Computed values

At the PBEsol level, SrAg2Sn3 (space group P6/mmm, No. 191) (remark: without LO-TO splitting) shows a top optical phonon of 165 cm⁻¹.

At the r2SCAN+rVV10 level, MoHgInF6 (space group P312) (remark: doubtful: it relaxed to a cell whose proportions differ from the given one's by over 8%) shows a net moment of 0.1 μB per atom.

According to HSE06, TiGaSi (space group Cmcm) (+1.6% uniaxial strain along [010]) has a volume of 15 Å³ per atom.

According to HSE06, Cs3RhF6 (space group R-3, No. 148) has a theoretical band gap of 4.7 eV.

At the r2SCAN-L level, CdSnO3 (space group P21/m) (-1.5% uniaxial strain along [010]) shows an energy relative to the unstrained cell of 2.000 meV/atom and a uniaxial stress, positive in tension of -2.595 GPa.

At the r2SCAN+D3(BJ)-ATM level, WPtMo2S8 (space group P-6m2, No. 187) shows a density of states within about 0.4 eV of the Fermi level of 0.213 states/eV per atom.

According to r2SCAN, MgPdZn2 (space group I4/mmm) (remark: without LO-TO splitting) has a top optical phonon of 281 cm⁻¹.

At the r2SCAN level, MoWO4Cl4 (space group Pm, No. 6) (remark: doubtful: it includes the strain energy of another functional's geometry) shows an energy of mixing from WO2Cl2 and MoO2Cl2 in the Pmc21 structure of 2.834 meV/atom.

According to r2SCAN, SnGe7C4 (space group P3m1, No. 156) (under uniaxial strain of +0.5% in the [11-20] direction) has a lattice constant a of 3.523 Å, a lattice constant c of 17.80 Å, a density of 5.840 g/cm³, a mean distance to the nearest neighbour of 2.088 Å, a shortest distance from Ge to its first shell of neighbours of 1.969 Å and a longest distance from Ge to its first shell of neighbours of 2.446 Å.

According to PBEsol, HfAuIn (space group F-43m, No. 216) has a bulk modulus of 126 GPa.

According to PBEsol, RuIn3 (space group P42/mnm, No. 136) has a lowest optical phonon at the zone centre (negative if imaginary) of 47.72 cm⁻¹.

According to SCAN, KRbMg2Bi2 (space group P4mm, No. 99) has a volume of 35 Å³ per atom.

At the SevenNet-0 (machine-learned potential) level, CoCuZnAl (space group Cmm2, No. 35) (remark: doubtful: it relaxed to a cell whose proportions differ from the given one's by over 8%) shows a highest zone-centre vibration of the computed cell of 326.0 cm⁻¹.

At the r2SCAN+SOC level, SnGe (space group P63mc, No. 186) shows a theoretical band gap of 0.0 eV.

At the PBEsol level, MgHgO2 (space group C2/c, No. 15) shows a static permittivity of 11.

Experimentally, PdCoO2 (R-3m) has a resistivity of 3.05 μΩ cm (in the basal plane, 295 K, ion-beam-patterned bars) and a resistivity of 2100 μΩ cm (delafossite, along c, 298 K). At the PBEsol level, delafossite PdCoO2 (space group R-3m, No. 166) shows a lowest optical phonon at the zone centre (negative if imaginary) of 161.2 cm⁻¹, a resistivity from phonons at 300 K (in the basal plane) of 2.985 μΩ cm, a resistivity from phonons at 300 K (along c) of 447.6 μΩ cm, an electron-phonon coupling constant λ of 0.053 and an electrons' mean free path at 300 K of 48.15 nm.